DFT-HSE06 predicts that ilmenite NaSbO₃(112̄0) (10.7 Å film) has a valence band maximum below the vacuum level of 8.25 eV.
DFT-PBEsol predicts that a neutral vacant H site (VH) in α-NaH₂N (32-atom cell, from the pure elements) has a formation enthalpy of 2.59 eV.
DFT-PBEsol gives rhombohedral ordered ZnS₀.₆Se₀.₄(112̄0) [R3m, No. 160] (3.9 Å film) an average nearest-neighbor distance of 2.277 Å, a film thickness measured between the outermost atomic centers of 2.551 Å and a closest atom–atom distance of 2.235 Å.
CHGNet 0.3.0 (machine-learned potential) predicts that monoclinic ordered GeS₀.₅Te₀.₅(010) [Cm, No. 8] (9.9 Å film) has an E_surf of 0.10 J/m².
MACE-MPA-0 (machine-learned potential) predicts that a Ti atom occupying a Sc lattice site (TiSc) (site 3 of 3) in triclinic Sc₂GaN₃ [P1̄, No. 2] (1 in 8) has a ΔE_sub of 0.46 eV.
r2SCAN+rVV10 predicts that an ultrathin sheet of monoclinic MoSSe [Cm, No. 8] (5 layers) (remark: doubtful) has an EA of 4.47 eV.
HSE06@PBE gives 2H-LiNbS₂(112̄0) [P6₃/mmc, No. 194] (8.4 Å film) a calculated energy gap of 0.51 eV.
PBE+D3(BJ) predicts that monoclinic ordered Cd₀.₇₅Hg₀.₂₅Cl₁.₂₅Br₀.₇₅ [Cm, No. 8] has a cell parameter a of 16.48 Å, a b-axis length of 3.936 Å, a lattice constant c of 12.26 Å, a mass density of 4.923 g cm⁻³, an average nearest-neighbor distance of 2.697 Å and a β (conventional cell) of 125.9 degrees.
HSE06@PBE predicts that an ultrathin sheet of monoclinic MoTeSe [C2/m, No. 12] (2 layers) has a calculated energy gap of 1.50 eV.
rev-vdW-DF2 gives SnGeSe2 [Pmn21] a formation enthalpy of -0.35 eV/atom.
SCAN gives tetragonal PdPb₂ [I4/mcm, No. 140] a DOS within ~0.4 eV of E_F of 0.455 states/eV per atom.
DFT-PBE predicts that monoclinic BaAu₂PbO₄ [C2/m, No. 12] (remark: doubtful) has a DOS within ~0.2 eV of E_F of 0.185 states/eV per atom.
DFT-PBEsol gives an In atom occupying a Cd lattice site (InCd) in trigonal ordered Mg₀.₅Cd₀.₅S₀.₅Se₀.₅ [P3m1, No. 156] (1 in 9) a ΔE_sub of 0.93 eV.
PBE+D3(BJ) predicts that the (100) surface of rutile GeO2 [P42/mnm] (13.3 Å film) has an EA of 6.24 eV.
SevenNet-l3i5 (machine-learned potential) predicts that double perovskite Ba2ScTaO6 [Fm-3m] has an average volume per atom of 14.4 A^3/atom.
HSE06@PBE gives trigonal ordered W₀.₅Mo₀.₅S₁.₅Te₀.₅ [P3m1, No. 156] a calculated largest energy gap near the Fermi level of 0.922 eV and a calculated highest occupied to lowest unoccupied eigenvalue gap of 0.922 eV.
PBE+rVV10L predicts that orthorhombic TiSi(010) [Cmmm, No. 65] (8.3 Å film) (remark: doubtful: it includes the strain energy of another functional's geometry) has an E_surf of 1.42 J/m².
DFT-r2SCAN predicts that the (11-20) surface of InGaS3 [R3c] (6.4 Å film) has an average nearest-neighbor distance of 2.317 Å, a film thickness measured between the outermost atomic centers of 5.765 Å and a closest atom–atom distance of 2.196 Å.
DFT-r2SCAN gives Cu(311) (7.5 Å film) a work function of 4.53 eV. Experiment gives the (311) surface of Cu (Fm-3m) a work function of 4.42 eV ((311) face).
PBEsol+D3 predicts that a sheet of In5GaTe3Se3 [Cm] (1 layer) has a valence band maximum below the vacuum level of 5.62 eV.
DFT (LDA) gives monoclinic ordered WS₀.₅SeTe₀.₅ [Cm, No. 8] (remark: doubtful: it includes the strain energy of another functional's geometry) a formation enthalpy of -0.56 eV/atom.
DFT (LDA) predicts that tetragonal ordered Sc₀.₅In₀.₅N [P4/mmm, No. 123] has a bulk modulus of 209 GPa.
PBE+D3 predicts that cubic NaLiZn₃Te₄ [P4̄3m, No. 215] (remark: doubtful: it includes the strain energy of another functional's geometry) has an energy relative to the composition-weighted average of Na₂Zn₃Te₄ and Li₂Zn₃Te₄ in their P4̄3m forms of 4.150 meV per atom.
MACE-MPA-0 (machine-learned potential) gives orthorhombic Y₄S₅O [P2₁2₁2, No. 18] a bulk modulus of 71 GPa.
DFT (LDA) gives cubic ordered Sc₀.₇₅Al₀.₂₅N [Pm3̄m, No. 221] an average volume per atom of 10.4 A^3/atom.
SevenNet-0 (machine-learned potential) gives 4H-Ag an average volume per atom of 18.1 A^3/atom. Experimentally, it has a volume of 18.04 Å³/atom (diffraction).
WC gives Ag substituting for Ni (site 2 of 2) in PtNi3Al4 [P4/mmm] (16.7% Ag) a DOS within ~0.4 eV of E_F of 0.372 states/eV per atom.
DFT-PBEsol predicts that an ultrathin sheet of VTaAs₂Br₂ has a total magnetic moment per atom of 0.18 Bohr magnetons per atom.
DFT (LDA) predicts that monoclinic ordered Ga₀.₄Al₀.₆As₀.₄Sb₀.₄P₀.₂ [Cm, No. 8] has a hole conductivity effective mass (directional harmonic mean) of 0.290 mₑ and an energy relative to the composition-weighted average of Ga₂Al₃As₂Sb₃ and Ga₂Al₃As₂P₃ in their Cm forms of 21.41 meV per atom.
DFT-PBEsol gives a (100)-oriented film of HfO₂ (about 7 Å thick, with S for the outermost O) an average nearest-neighbor distance of 2.173 Å, a vertical height h between the lowest and highest atoms of 7.322 Å and a first-neighbor distance from a substitutional site to the film's host atoms of 2.510 Å.
DFT-PBE predicts that a (110)-oriented film of CoFe (about 10 Å thick) (remark: doubtful) has a spin polarisation of the electronic states near the Fermi level of -46.41 %.
DFT-PBEsol predicts that Mg substituting for In in TlInBi2 [Pmma] (25% Mg) has a DOS within ~0.4 eV of E_F of 0.492 states/eV per atom.